First-principles data

* CdZn2O3 (cadmium zinc oxide) (Cm, monoclinic), [100] axis strained uniaxially by +1.5%: PET-OMat-S (machine-learned potential) strain energy 0.833 meV/atom, tension-positive uniaxial stress 1.332 GPa
* rocksalt hafnium mononitride (Fm-3m, cubic): LAK (remark: without LO-TO splitting) highest optical phonon frequency at Γ 489 cm^-1
* CdZnTe2 (cadmium zinc telluride) (P3m1, trigonal), (0001) biaxial strain, ε = +1%: r2SCAN lowest zone-center optical phonon frequency (negative if imaginary) 35.24 cm^-1
* Ti2Fe2Pb intermetallic (P4/mbm, tetragonal): PBE maximum spin magnetic moment on a single atom 1.760 Bohr magnetons
* NaLaS2 (R-3m): MACE-MPA-0 (machine-learned potential) lowest zone-center optical phonon frequency (negative if imaginary) 108.2 cm^-1
* Na2CdSe2 (sodium cadmium selenide) (Ibam, orthorhombic), in the Na2ZnSe2 lattice: PBEsol reciprocal of the direction-averaged inverse hole effective mass 0.430 m₀
* SiGeO4 (P21/c, monoclinic): r2SCAN effective mass of electrons 0.38 m₀
* alpha-lead difluoride (Pnma, orthorhombic): rev-vdW-DF2 V/N 16.0 Å3/atom; vs observed: volume = 15.91 Å³/atom (diffraction)